Simulation summary

C14 ZrAl2 in P63/mmc; optB86b-vdW; a 5.275 Å; unit cell dimension c 8.734 Å [lab value: a = 5.282, c = 8.748 Å (Zn2Mg type)]
rhombohedral B4C; r2SCAN-L; a 5.635 Å; unit cell dimension c 12.094 Å [lab value: a = 5.6, c = 12.1 Å]
defect chalcopyrite ZnGa2Se4; revPBE+D3; a 5.480 Å; unit cell dimension c 10.839 Å [lab value: a = 5.496, c = 10.99 Å (defect chalcopyrite, 298 K, structure assignment uncertain)]
paraelectric SbSI; rev-vdW-DF2; bulk modulus K 20 GPa
cerussite (PbCO3) in Pnma; PBE+D3 (remark: D3 may have made this false); atomic volume 14.2 Å^3/atom [lab value: volume = 13.50 Å³/atom (diffraction)]
monoclinic NbF5 in C2/m; PET-MAD (a learned potential that was trained on r2SCAN), at its own relaxed structure and not DFT's; formation energy from the elements -3.33 eV per atom [lab value: formation enthalpy = -1814 kJ/mol, or -3.133 eV per atom (at 298 K, by fluorine combustion calorimetry)]
LaNiC2 in Amm2; r2SCAN+rVV10; atomic volume 13.8 Å^3/atom
Co2TiGa in Fm-3m; vdW-DF-cx; formation energy from the elements -0.55 eV per atom [lab value: formation enthalpy = -216.8 kJ/mol (powder, 298 K, high-temperature direct synthesis calorimetry)]